First-principles data

Compound & Symmetry & System & Theory & Remark & Result & observed \\
\hline
ScNiCuZn & F-43m & - & r2SCAN & - & formation energy from the elements -0.3 eV/atom & - \\
scheelite-type CaZnF4 & - & - & DSH & - & calculated E_g (direct) 11.48 eV & - \\
tetragonal BaMoO4 & - & - & PBEsol & without LO-TO splitting & ω_max(Γ) 892 cm⁻¹ & highest zone-centre phonon 892 cm⁻¹ (spontaneous Raman) \\
Sb2Al3N5 & I-4m2 & pressure: 3 GPa & HSE06 & - & electronic density of states near the Fermi level (within about 0.2 eV) 0.172 states/eV per atom & - \\
Zn6S2Te3Se & P1 & - & EV93 & - & m_e* 0.16 m0 & - \\
NaSrAs & F-43m & - & PBEsol & - & formation energy from the elements -0.8 eV/atom & - \\
NbIn2 & P4/mmm & - & PBEsol+DMFT & - & long-time d-shell moment in the paramagnet (maximum over sites) 0.088 μ_B; largest equal-time local magnetic moment of any d shell 1.717 μ_B; mass enhancement m*/m 1.090 & - \\
SrAg2S2 & I41/amd & - & HSE06 & - & cell parameter a 6.159 Å; c-axis length 12.81 Å; D_calc 5.023 g/cm³; average nearest-neighbor distance 2.506 Å; minimum first-shell coordination distance d_min of S 2.387 Å; longest S–X distance (X = first-shell neighbor) 2.387 Å & - \\
Ta2WAl9 & Fmmm & - & PBEsol & - & lowest optical-branch frequency at the BZ center (negative for an imaginary mode) 62.67 cm⁻¹; electron-phonon interaction constant lambda 0.495; average distance an electron travels between collisions at 300 K 6.872 nm & - \\
PbN3Cl & P21/m & - & SevenNet-l3i5 (machine-learned potential) & doubtful: it relaxed to a cell whose proportions differ from the given one's by over 8% & formation energy from the elements -0.1 eV/atom & - \\
TiCu3Ga4 & P4/mmm & - & HSE06 & - & formation energy from the elements -0.2 eV/atom & - \\
MgLa2 & Cmcm & (001)-plane biaxial strain: +1%, cell clamped out of plane & HSE06 & - & electronic density of states near the Fermi level (within about 0.2 eV) 1.005 states/eV per atom; elastic strain energy 1.751 meV atom⁻¹; ⟨σ_∥⟩ (tension positive) 0.735 GPa & - \\
BiTaO4 & C2 & - & vdW-DF2 & - & strong-absorption onset (α = 10 μm⁻¹) 3.684 eV; optical reflectance for 589 nm light 18.77 %; refractive index n (λ = 589 nm) 2.529; 589 nm extinction coefficient 0.000; refractive index n (λ = 193 nm) 1.702; 193 nm extinction coefficient 1.776 & - \\
Ti3Ge & Pm-3n & - & PBEsol+DMFT & - & calculated VBM–CBM gap 0.0 eV & - \\
CoGaSn & F-43m & - & SevenNet-l3i5 (machine-learned potential) & - & lowest optical-branch frequency at the BZ center (negative for an imaginary mode) 126.0 cm⁻¹ & - \\
Nb3Al5 & Pmmm & - & MACE-MPA-0 (machine-learned potential) & - & formation energy from the elements -0.3 eV/atom & - \\